crystal  space group  case  method  remark  result  measured
ZnCs₃Cl₅  I4/mcm  +1.5% uniaxial strain along [100], other dimensions held  DFT-PBEsol  -  mean distance to the nearest neighbour 2.788 Å; shortest distance from Cs to its first shell of neighbours 3.399 Å; longest distance from Cs to its first shell of neighbours 3.829 Å  -
ceria (CeO2)  Fm-3m  +1% biaxial strain in the (111) plane  SevenNet-0 (machine-learned potential)  -  volume 13.7 Å³ per atom  unstrained CeO2 (Fm-3m): volume = 13.19 Å³/atom (295 K, diffraction)
MoWSi₂C₄  P3m1  +1% biaxial strain in the (0001) plane, other dimensions held  DFT-PBEsol  -  calculated band gap 0.00 eV  -
cuprous tetrachloroaluminate  Cmmm  at 6 GPa  DFT-PBEsol  -  lattice constant a 7.628 Å; lattice constant b 8.170 Å; lattice constant c 3.433 Å; density 3.606 g/cm³; mean distance to the nearest neighbour 2.285 Å; mean distance from the Al site to its 6 nearest neighbours 2.301 Å  -
InScSe₃  I4̄m2  +3% biaxial strain in the (001) plane, other dimensions held  DFT-PBEsol  -  mean distance to the nearest neighbour 2.644 Å; shortest distance from In to its first shell of neighbours 2.575 Å; longest distance from In to its first shell of neighbours 2.575 Å  -
Ca2TiSnO6  Pmm2  at 4 GPa  DFT-PBE  doubtful  mean electron mass 1.13 electron masses  -
cubic sodium tetraselenoantimonate  I4̄3m  -  GW (G0W0@PBE)  -  calculated smallest direct gap 2.094 eV  -
Zn₂MnBa  P4/mmm  spins alternating (100) planes  DFT-PBE  -  calculated band gap 0.00 eV  -
InSc₅N₆  C2/m  -  DFT-r2SCAN  -  energy of formation -1.80 eV per atom  -
Cu₂AgAl  P2/m  -  AM05  -  density of states within about 0.2 eV of the Fermi level 0.305 states/eV per atom; mean Fermi velocity 9.145 10⁵ m/s  -
WMoS₂Se₂  P6̄m2  +0.75% biaxial strain in the (0001) plane  PBE+D3(BJ)  -  lattice constant a 3.235 Å; lattice constant c 12.42 Å; density 7.404 g/cm³; mean distance to the nearest neighbour 2.472 Å; shortest distance from Mo to its first shell of neighbours 2.519 Å; longest distance from Mo to its first shell of neighbours 2.519 Å  -
LiFeP  P4/nmm  -  DFT (LDA)  -  volume 12.6 Å³ per atom  -